Simulation summary

- WF3 [Pm-3m], transition: Néel: r2SCAN+U fit to orders, Monte Carlo Néel temperature T_N from a fit to the energies of magnetic orderings 309 K
- K3Ni2F7 [I4/mmm, no. 139]: r2SCAN+U fit to orders, Monte Carlo Néel temperature T_N from a fit to the energies of magnetic orderings 121 K
- Fe2O(PO4) [I41md], transition: Néel: r2SCAN+U fit to orders, Monte Carlo Néel temperature T_N from a fit to the energies of magnetic orderings 271 K; vs experiment: Fe2O(PO4) (Pnma): Néel temperature = 250 K
- KPdCrF6 [Pmmm, no. 47]: r2SCAN+U fit to orders, Monte Carlo Néel temperature T_N from a fit to the energies of magnetic orderings 338 K
- perovskite RbMnF3 [Pm-3m], transition: Néel: r2SCAN+U fit to orders, Monte Carlo Néel temperature T_N from a fit to the energies of magnetic orderings 76 K; vs experiment: Néel temperature = 83 K (perovskite)
- NiO [Fm-3m, no. 225], transition: Néel: r2SCAN+U fit to orders, Monte Carlo Néel temperature T_N from a fit to the energies of magnetic orderings 328 K; vs experiment: Néel temperature = 520 K (bulk)
- CdCl2-type CoCl2, transition: Néel: r2SCAN+rVV10 fit to orders, Monte Carlo Néel temperature T_N from a fit to the energies of magnetic orderings 36 K; vs experiment: Néel temperature = 25 K (hexagonal layer, weighted mean of several measurement methods)
- KCo2F6 [Cm, no. 8]: r2SCAN+U fit to orders, Monte Carlo Néel temperature T_N from a fit to the energies of magnetic orderings 266 K
- α-FeSO4: r2SCAN+U fit to orders, Monte Carlo Néel temperature T_N from a fit to the energies of magnetic orderings 19 K; vs experiment: Néel temperature = 23.5 K (α)
- β-NaFeO2, transition: Néel: r2SCAN fit to orders, Monte Carlo Néel temperature T_N from a fit to the energies of magnetic orderings 1028 K; vs experiment: Néel temperature = 723 K (β, weak ferromagnetism sets in at same temperature)
- Cr2O3 [Pbcn, no. 60], transition: Néel: r2SCAN+U fit to orders, Monte Carlo Néel temperature T_N from a fit to the energies of magnetic orderings 103 K; vs experiment: Cr2O3 (R-3c): Néel temperature = 307 K (approximate)
- Ba2Mn2CuAlP4 [Pccm, no. 49], transition: Néel: r2SCAN fit to orders, Monte Carlo Néel temperature T_N from a fit to the energies of magnetic orderings 244 K
- RbCoF4 [P4/mbm, no. 127]: r2SCAN+U fit to orders, Monte Carlo Néel temperature T_N from a fit to the energies of magnetic orderings 194 K
- rhombohedral FeF3 [R-3c, no. 167], transition: Néel: r2SCAN+U fit to orders, Monte Carlo Néel temperature T_N from a fit to the energies of magnetic orderings 376 K; vs experiment: Néel temperature = 363 K (rhombohedral, canted antiferromagnet)
- MnFe2O2F4 [P4_2/mnm, no. 136], transition: Néel: r2SCAN+U+rVV10 fit to orders, Monte Carlo Néel temperature T_N from a fit to the energies of magnetic orderings 360 K
- K3Fe2Cl9 [C2, no. 5], transition: Néel: r2SCAN+U+rVV10 fit to orders, Monte Carlo Néel temperature T_N from a fit to the energies of magnetic orderings 112 K
- Sr2Fe2O5 [C2/c, no. 15], transition: Néel: r2SCAN+rVV10 fit to orders, Monte Carlo Néel temperature T_N from a fit to the energies of magnetic orderings 915 K; vs experiment: Sr2Fe2O5 (Ima2): Néel temperature = 700 K
- BaMnFe3O7 [P2_1, no. 4], transition: Néel: r2SCAN+U fit to orders, Monte Carlo Néel temperature T_N from a fit to the energies of magnetic orderings 669 K
- Co2PtS3 [P4_2/mmc, no. 131]: r2SCAN+rVV10 fit to orders, Monte Carlo Néel temperature T_N from a fit to the energies of magnetic orderings 312 K
- NiMnO3 [P-31c, no. 163], transition: Néel: r2SCAN+U fit to orders, Monte Carlo Néel temperature T_N from a fit to the energies of magnetic orderings 210 K
- LaAc3Fe4O12 [P42/nmc], transition: Néel: r2SCAN+U fit to orders, Monte Carlo Néel temperature T_N from a fit to the energies of magnetic orderings 658 K
- AgPdF3 [Imma, no. 74], transition: Néel: r2SCAN fit to orders, Monte Carlo Néel temperature T_N from a fit to the energies of magnetic orderings 545 K
- VOF2 [P4/nmm], transition: Néel: r2SCAN+U fit to orders, Monte Carlo Néel temperature T_N from a fit to the energies of magnetic orderings 53 K
- CsCoO2 [Cmce, no. 64], transition: Néel: r2SCAN+U fit to orders, Monte Carlo Néel temperature T_N from a fit to the energies of magnetic orderings 302 K; vs experiment: Néel temperature = 423.7 K (by muon-spin relaxation)